Ba₆HfO₈ (Fm-3m), neutral barium monovacancy, 30-atom cell / DFT-r2SCAN / calculated widest DOS gap near the Fermi level EF: 2.661 eV / calculated E_LUMO − E_HOMO: 0.000 eV
Ba₃Sc₂Cu₂O₅S₂ (I4/mmm), palladium on the copper site, 1 in 4 / DFT-PBEsol (remark: doubtful: the moment doesn't fit the electron count, so bands are partly filled on this k-mesh) / calculated widest DOS gap near the Fermi level EF: 1.654 eV / calculated E_LUMO − E_HOMO: 0.000 eV [measured: undoped Ba3Sc2Cu2O5S2 (I4/mmm): band gap 3.27 eV (powder, diffuse reflectance)]
MgAl₂Se₄ (P-42m) / GW (G0W0 from r²SCAN) / calculated widest DOS gap near the Fermi level EF: 3.589 eV / calculated E_LUMO − E_HOMO: 3.589 eV
InGa₆AlP₈ (P1) / DFT (LDA) / calculated widest DOS gap near the Fermi level EF: 0.539 eV / calculated E_LUMO − E_HOMO: 0.539 eV
chalcopyrite MgGeP₂, niobium on the germanium site, 1 in 8 / GW (G0W0 from HSE06) (remark: doubtful) / calculated widest DOS gap near the Fermi level EF: 0.969 eV [measured: undoped MgGeP2 (sphalerite, F-43m): band gap 2.0 eV]
Ba₃SiO₅ (I4/mcm), niobium on the silicon site, 1 in 4 / DFT (LDA) / calculated widest DOS gap near the Fermi level EF: 2.527 eV / calculated E_LUMO − E_HOMO: 0.000 eV
zinc-blende CdSe (F-43m) / DFT-HSE06 / calculated widest DOS gap near the Fermi level EF: 1.470 eV / calculated E_LUMO − E_HOMO: 1.470 eV [measured: band gap 1.7 eV (sphalerite, 300 K, direct)]
GaAl3PAs3 (P3m1), neutral As vacancy (next to 3 Al and 1 Ga), 32-atom cell / DFT-r2SCAN (remark: doubtful) / calculated widest DOS gap near the Fermi level EF: 0.344 eV